DFT results

1. wolframite-type MgWO₄ (P2/c, monoclinic): py-sc-fermi, on r2SCAN's energies with HSE06's band edges electron chemical potential at 700 K measured from the top of the valence band 1.94 eV, common logarithm of the number of mobile holes per cubic centimetre at 700 K 7.3
2. FeV₂O₆ (C2/m, monoclinic): r2SCAN+U cell volume per atom 11 A^3/atom
3. Ru (Fm-3m), (100) surface, sites: 2: RPA, on RPBE's structures ΔE_ads of CO at the RPA level -1.61 eV
4. Y₃CrC₃ (Cmcm, orthorhombic): r2SCAN+rVV10 maximum magnetic moment on an individual atom 0.06 μ_B, magnetic polarization J 0.06 T, absolute DOS spin polarization at EF 23 %
5. Be₂Sn₂SbP₃ (C2, monoclinic): r2SCAN shear modulus μ 49 GPa, Young's modulus (Y) 119 GPa
6. Nb₃Ga₂ (P4/mbm, tetragonal): r2SCAN cell volume per atom 17 A^3/atom; vs measured: volume 16.77 Å³/atom (diffraction)
7. Ag2Se (Pnma): r2SCAN net magnetic moment μ 0.0 μB/atom
8. Hf₅NbN₆ (C2/m, monoclinic), (131) facet: r2SCAN surface energy γ 1.6 J m⁻²
9. La2Ni2Zn (Immm): r2SCAN cell volume per atom 20 A^3/atom
10. CuTa₃O₈ (P2₁/c, monoclinic): DD-r2SCANH with spin-orbit coupling computed band gap 2.2 eV
11. PdSnSe₂ (Pmn2₁, orthorhombic): r2SCAN shear modulus μ 30 GPa, Young's modulus (Y) 80 GPa
12. Sc₁₆Ge₁₅SiO₅₆ (R3̄m, rhombohedral): r2SCAN net magnetic moment μ 0.0 μB/atom
13. chalcopyrite CdGeAs₂, (100) facet: r2SCAN (remark: on (100), C next to Cd, O to Cd and Ge) r2SCAN energy of CO₂ fragments coadsorbed on neighboring sites 0.30 eV
14. Nb2PdAl3 (P63/mmc): r2SCAN bulk modulus 168 GPa
15. La2Al7 (C2/m), (31-1) surface: r2SCAN surface energy γ 1.0 J m⁻²
16. RhB (P6₃/mmc, hexagonal), (101̄2) facet: r2SCAN Ead (intact H₂O, r2SCAN) -0.57 eV